First-principles data

Q: What does HSE06@PBE give for ZnSiCl6 (R-3, #148)?
A: The calculated maximum bandgap in the neighbourhood of the Fermi energy is 3.599 eV and the calculated gap between the highest occupied and lowest unoccupied levels is 3.599 eV.

Task: estimate the revPBE result for the sodium lithium chromium oxide NaLiCr2O4 (P-1, #2).
Answer: largest local magnetic moment (spin contribution) 2.626 μ_B

Task: estimate the PBE+D3(BJ) result for a 2D form of β-InSe (P63/mmc, #194) (3 layers).
Answer: calculated energy band gap 0.88 eV
In experiments on InSe (P63/mmc), the band gap is 1.34 eV (as the energy of the lowest free exciton, at 17 K, by optical absorption, on a single crystal).

Task: estimate the GGA-PBE result for the (110) surface plane of orthorhombic tridymite (SiO2) (C2221, #20) (13.2 Å film).
Answer: surface energy per unit area 1.72 J/m2
Experiment gives SiO2 (phase not stated) a mean surface energy of 0.287 J/m².

Q: What does vdW-DF2 give for the (11-20) surface plane of indium gallium aluminum nitride InGaAlN3 (P3m1, #156) (9.8 Å film) (remark: doubtful: it includes the strain energy of another functional's geometry)?
A: The surface energy per unit area is 1.41 J/m2.

Task: estimate the LAK result for the (010) surface of Mg5ZnO6 (Cmmm) (19.0 Å film) (remark: doubtful: it includes the strain energy of another functional's geometry).
Answer: surface energy per unit area 1.04 J/m2

Q: What does GGA-PBEsol give for FePd (R-3m)?
A: The electronic density of states near the Fermi level (within about 0.4 eV) is 0.934 states/eV per atom, the spin polarization ratio near the Fermi energy is -60.93 % and the largest local magnetic moment (spin contribution) is 2.841 μ_B.
In the lab, FePd (CuAu (L1_0) type, ordered, P4/mmm) shows an ordered moment of 2.9 μB (for Fe, extrapolated to 0 K, neutron diffraction and magnetization).

Q: What does GGA-PBEsol give for a neutral vacant Ge site in ordered Sn0.5Ge0.5O2 (Cmmm, #65) (24-atom cell, from the pure elements)?
A: The ΔE_f is 11.65 eV.

Task: estimate the GGA-PBE result for the (110) surface plane of Ru-Ni-Al compound RuNiAl2 (P4/mmm, #123) (6.4 Å film).
Answer: nearest-neighbor distance averaged over all atoms 2.518 Å, slab thickness d between the centres of the outermost atoms 4.271 Å and minimum interatomic distance 2.446 Å

Task: estimate the WC result for the indium aluminum arsenide InAl2As3 (C222, #21).
Answer: calculated maximum bandgap in the neighbourhood of the Fermi energy 0.980 eV and calculated gap between the highest occupied and lowest unoccupied levels 0.980 eV

Q: What does r²SCAN give for the (110) surface plane of gallium antimonide GaSb (13.2 Å film) (remark: doubtful: it includes the strain energy of another functional's geometry)?
A: The surface energy per unit area is 0.56 J/m2.

Q: What does PBE+D3(BJ) give for a sheet of Si2CO2 (I-4m2) (3 layers)?
A: The nearest-neighbor distance averaged over all atoms is 1.716 Å, the geometric thickness (center to center of the outermost atoms) is 16.33 Å and the average spacing between neighboring layers is 6.233 Å.

Q: What does r²SCAN give for the (11-20) surface of Cd4As2S (P3m1) (8.9 Å film)?
A: The EA is 4.13 eV.

Q: What does GGA-PBEsol give for the (110) surface plane of Ti-Ru-Ni-Ga compound TiRuNiGa (P4mm, #99) (8.7 Å film)?
A: The nearest-neighbor distance averaged over all atoms is 2.496 Å, the slab thickness d between the centres of the outermost atoms is 6.919 Å and the minimum interatomic distance is 2.431 Å.

Q: What does GGA-PBE give for a (001)-oriented film of ordered NiGe0.5Si0.5 (about 12 Å thick (on the ordered crystal's own axes), with Hf for the outermost Ge)?
A: The electronic density of states near the Fermi level (within about 0.2 eV) is 0.535 states/eV per atom.

Q: What does HSE06 give for TiO2 (P42/nmc)?
A: The calculated energy band gap is 3.98 eV.
Experiment gives TiO2 (phase not stated) a band gap of 3.03 eV (0 K, direct).